Calculated properties

TiNiGeSi [Pm]
functional: DFT (PBE)
volume: 15 Å³ per atom

Cs$_2$Sn$_2$Cl$_3$I$_3$ [P$\bar{4}$m2]
functional: DFT-LDA
remark: doubtful: it includes the strain energy of another functional's geometry
energy of formation: -1.3 eV per atom

Na$_3$ScAs$_2$ [Cmmm], at 8 GPa
functional: r2SCAN meta-GGA
density of states within about 0.2 eV of the Fermi level: 0.273 states/eV per atom

Ta$_2$Nb$_3$C$_2$N$_3$ [Amm2], +2% biaxial strain in the (001) plane
functional: RPBE
density of states within about 0.2 eV of the Fermi level: 0.515 states/eV per atom

Cu$_3$Sn [P6$_3$/mmc]
functional: DFT-LDA
remark: doubtful: the k-mesh, or the interpolation on it, may be too coarse; without LO-TO splitting
top optical phonon: 232 cm⁻¹

MnNi$_3$ [Pm$\bar{3}$m], +0.8% biaxial strain in the (110) plane
functional: DFT-LDA
density: 9.195 g/cm³
mean distance to the nearest neighbour: 2.431 Å
shortest distance from Ni to its first shell of neighbours: 2.431 Å
longest distance from Ni to its first shell of neighbours: 2.463 Å
strain normal to the (110) plane: -0.550 %

SnSSe, freestanding sheet, +2% biaxial strain in its plane
functional: CHGNet 0.3.0 (machine-learned potential)
remark: without LO-TO splitting
top optical phonon: 251 cm⁻¹

Ba$_2$BiTaO$_6$ [Pmm2], +4.5% biaxial strain in the (001) plane
functional: DFT (PBE)
lattice constant a: 4.262 Å
lattice constant b: 8.403 Å
lattice constant c: 5.108 Å
density: 6.904 g/cm³
mean distance to the nearest neighbour: 2.145 Å
shortest distance from Bi to its first shell of neighbours: 2.170 Å

Co$_4$N (tetracobalt nitride) [Pm$\bar{3}$m]
functional: DFT (PBE)
lowest optical phonon at the zone centre (negative if imaginary): 102.3 cm⁻¹

SiO$_2$ (silica) [Cc], -1.2% uniaxial strain along [010]
functional: r2SCAN meta-GGA
longest distance from Si to its first shell of neighbours: 1.616 Å
mean transverse strain: -0.130 %

In2Ga2Se3Te [P3m1]
functional: PBE+D4
volume: 28 Å³ per atom

In2GaAlSe6 [P-6m2]
functional: revPBE+D3(BJ)
remark: without LO-TO splitting
top optical phonon: 363 cm⁻¹

Ge8S3Se2Te3 [C2/m]
functional: r2SCAN meta-GGA
volume: 24 Å³ per atom

PdFe [P$\bar{6}$m2]
functional: SevenNet-0 (machine-learned potential)
bulk modulus: 125 GPa

trigonal tellurium, +2.4% uniaxial strain along [1-100], other dimensions held
functional: DFT (PBEsol)
mean distance to the nearest neighbour: 2.895 Å
shortest distance from Te to its first shell of neighbours: 2.892 Å
longest distance from Te to its first shell of neighbours: 2.901 Å

Nb$_2$CoC$_2$ [P4/mbm]
functional: DFT (PBE)
volume: 11 Å³ per atom

Cd2V4O9F2 [Cm]
functional: r2SCAN meta-GGA
largest spin moment on one atom: 1.120 μB

Te$_4$Se$_5$ [P1], P1 order with 44% unlike pairs
functional: DFT (PBEsol)
energy relative to the P1 order with 89% unlike pairs: 22.37 meV/atom

AlInN2 [P-4m2]
functional: PET-OMat-S+D3(BJ) (machine-learned potential)
remark: without LO-TO splitting
top optical phonon: 630 cm⁻¹

Se$_5$S [C2]
functional: PBE+D3(BJ)
hole mass (harmonic mean over directions): 0.262 m_e

WMoO$_6$ [Cmm2]
functional: DFT (PBE)
longest distance from Mo to its first shell of neighbours: 1.796 Å

VTaO4 [I41md]
functional: revTPSS
net moment: 0.3 μB per atom

ZrOs2 [P63/mmc], at 1.5 GPa
functional: SevenNet-0 (machine-learned potential)
volume: 17 Å³ per atom
measured: ZrOs2 (P63/mmc) at ambient pressure: volume = 16.57 Å³/atom (diffraction)

Mo4Te3S5 [Cm], -0.5% biaxial strain in the (100) plane
functional: DFT-LDA
theoretical band gap: 0.5 eV